Computed values

Task: estimate the DFT (LDA) result for BaSbAsBi [Cm].
Answer: atomic volume 32.0 A^3/atom

Q: What does hybrid DFT (HSE06) give for Tl6WO12 [R-3]?
A: The calculated minimum direct band gap is 1.463 eV.

Task: estimate the MACE-MPA-0 (machine-learned potential) result for WTi3C4 [Pmm2] (remark: without LO-TO splitting).
Answer: maximum zone-center phonon frequency (no LO-TO splitting) 616 cm⁻¹

Q: What does DFT (r2SCAN) give for SrZrAg2Zn2 [P-3m1]?
A: The atomic volume is 22.0 A^3/atom.

Q: What does OFR2 give for TiZn2Al [P4/mmm]?
A: The near-Fermi-level density of states (DOS, window half-width ≈ 0.2 eV) is 0.375 states/eV per atom and the average electron speed at the Fermi level is 5.236 10⁵ m/s.

Q: What does MACE-MPA-0 (machine-learned potential) give for BaAgSnSb [Cmcm]?
A: The G_H is 15.61 GPa, the VRH Young's modulus is 41.27 GPa, the Poisson's ratio ν_H in the Hill approximation is 0.322, the longitudinal sound speed in the polycrystalline material is 3.019 km/s, the speed of sound (shear waves, polycrystal) is 1.546 km/s and the Debye temperature from elastic constants is 164.3 K.

Task: estimate the DFT (LDA) result for In2GaAsP2 [I-4m2].
Answer: heat of formation -0.25 eV per atom

Task: estimate the SevenNet-0 (machine-learned potential) result for Cs2NaNbSe4 [I-42m].
Answer: bulk modulus B 14 GPa

Q: What does TPSSh give for LiSr2CuAs2 [P-6m2]?
A: The calculated minimum direct band gap is 1.076 eV.

Q: What does hybrid DFT (HSE06) give for Mn3V2O8 [P-1] (keeping the Zn3V2O8 lattice)?
A: The lowest q = 0 optical phonon frequency ν_opt (minus sign if imaginary) is -64.54 cm⁻¹.

Task: estimate the hybrid DFT (HSE06) result for CeTeCl [P4/nmm].
Answer: near-Fermi-level density of states (DOS, window half-width ≈ 0.2 eV) 1.374 states/eV per atom, spin polarisation of the electronic states near the Fermi level 100 % and largest atomic spin magnetic moment 0.989 μ_B

Task: estimate the hybrid DFT (HSE06) result for Rh2AuGe [P4/mmm].
Answer: atomic volume 14.7 A^3/atom

Q: What does hybrid DFT (HSE06) give for AuAt [F-43m] (remark: without LO-TO splitting)?
A: The maximum zone-center phonon frequency (no LO-TO splitting) is 55 cm⁻¹.

Task: estimate the DFT (r2SCAN) result for Sr2TlInBr2Cl4 [P1].
Answer: ω_max(Γ) of the simulation cell 222.9 cm⁻¹ and enthalpy of mixing ΔH_mix from the R3 end members Sr2TlInBr6 and Sr2TlInCl6 -0.145 meV/atom

Task: estimate the DFT (PBEsol) result for H4SnNBr3 [R3].
Answer: heat of formation -0.73 eV per atom

Q: What does DFT (LDA) give for MgP3 [R-3m]?
A: The calculated bandgap energy is 0.00 eV.

Q: What does PET-OMat-S (machine-learned potential) give for TiCrRu5Ir [Amm2]?
A: The speed of sound (shear waves, polycrystal) is 3.210 km/s and the Debye temperature from elastic constants is 443.1 K.

Q: What does hybrid DFT (HSE06) give for LiSrN [P42/mmc]?
A: The calculated bandgap energy is 1.17 eV.

Task: estimate the DFT (LDA) result for PtS2 [P6_3mc].
Answer: atomic volume 17.8 A^3/atom
In the lab, PtS2 (P-3m1) shows a volume of 18.26 Å³/atom (diffraction).

Task: estimate the DFT (PBEsol) result for BaMg2Zn [R3m].
Answer: bulk modulus B 25 GPa

Q: What does DFT (r2SCAN) give for WCo2Ni [P4/mmm]?
A: The lowest q = 0 optical phonon frequency ν_opt (minus sign if imaginary) is 136.8 cm⁻¹.

Task: estimate the TM result for α-Ti [P6_3/mmc] (uniaxial strain ∥ [11-20]: -0.5%).
Answer: atomic volume 17.1 A^3/atom
In experiments on unstrained Ti (P63/mmc), the volume is 17.66 Å³/atom (diffraction).

Task: estimate the DFT (r2SCAN) result for CaAuPdGe2 [I-4m2].
Answer: lowest q = 0 optical phonon frequency ν_opt (minus sign if imaginary) 31.21 cm⁻¹

Q: What does DD-RSH-CAM give for CaMg2P2 [P-3m1]?
A: The calculated minimum direct band gap is 3.167 eV.